Simulation summary

compound & space group & case & method & remark & result & experiment \\
\hline
ordered W$_{0.5}$Mo$_{0.5}$Se$_{1.5}$Te$_{0.5}$ & P3m1 & - & LAK & - & calculated maximum gap around the Fermi energy 0.797 eV; calculated electronic gap between occupied and empty levels 0.797 eV & - \\
2H-WTe2 & P63/mmc & - & PBE0@PBE & - & calculated maximum gap around the Fermi energy 1.842 eV; calculated electronic gap between occupied and empty levels 1.842 eV & WTe2 (1T'): band gap 0.06 eV (monolayer, film, epitaxial, approximate, spin-orbit gap, STS and ARPES) \\
Al$_{2}$InO$_{6}$Sc & R3 & - & DFT-LDA & - & calculated maximum gap around the Fermi energy 3.357 eV; calculated electronic gap between occupied and empty levels 3.357 eV & - \\
Al$_{2}$GaN$_{3}$ & P6$_{3}$mc & neutral N monovacancy (next to 1 Al and 3 Ga), supercell size: 48 atoms & HSE06 hybrid DFT & - & calculated maximum gap around the Fermi energy 2.159 eV; calculated electronic gap between occupied and empty levels 0.000 eV & Al2GaN3 (alloy, P63mc): band gap 4.87 eV (film, optical transmittance and reflectance) \\
8H-ZnS & P63mc & - & PBE0@PBE & - & calculated maximum gap around the Fermi energy 3.931 eV; calculated electronic gap between occupied and empty levels 3.931 eV & band gap 3.83 eV (8H) \\
ordered AlSe$_{0.5}$S$_{0.5}$ & P$\bar{6}$m2 & - & HSE06 hybrid DFT & - & calculated maximum gap around the Fermi energy 2.016 eV; calculated electronic gap between occupied and empty levels 2.016 eV & - \\
BiO$_{3}$Sc & R3c & Ti substituting for Sc, 1-in-6 replacement & HSEsol & - & calculated maximum gap around the Fermi energy 3.043 eV; calculated electronic gap between occupied and empty levels 0.816 eV; net magnetic moment of the simulation cell (spin only) 1 Bohr magnetons; maximum site-projected spin moment 0.779 Bohr magnetons & - \\
Be$_{3}$CdS$_{3}$Se & P3m1 & neutral S monovacancy (site 3 of 3), supercell size: 32 atoms & GGA-PBE & - & calculated maximum gap around the Fermi energy 0.750 eV; calculated electronic gap between occupied and empty levels 0.750 eV & - \\
LuIn2GaO6 & R3 & - & r2SCAN meta-GGA & - & calculated maximum gap around the Fermi energy 2.716 eV; calculated electronic gap between occupied and empty levels 2.716 eV & - \\
KSbS2 & C2/c & neutral S-on-Sb antisite, 32-atom cell & GGA-PBE & - & calculated maximum gap around the Fermi energy 0.859 eV; calculated electronic gap between occupied and empty levels 0.312 eV & undoped KSbS2 (C2/c): band gap 1.67 eV (polycrystal, 300 K, database entry flagged as not calculated) \\
MoWS2Se2 & P3m1 & - & GFN1-xTB (tight binding) & doubtful: it relaxed to a cell whose proportions differ from the given one's by over 8% & calculated maximum gap around the Fermi energy 0.303 eV; calculated electronic gap between occupied and empty levels 0.303 eV & MoWS2Se2 (alloy, P63/mmc): optical gap 1.74 eV (nanostructure, UV-Vis absorbance) \\
I$_{5}$Pb$_{2}$Rb & I4/mcm & Se substituting for I (4-fold site), doped with 5% selenium & HSE06@PBE & - & calculated maximum gap around the Fermi energy 1.650 eV; calculated electronic gap between occupied and empty levels 1.100 eV; net magnetic moment of the simulation cell (spin only) 1 Bohr magnetons; maximum site-projected spin moment 0.320 Bohr magnetons & - \\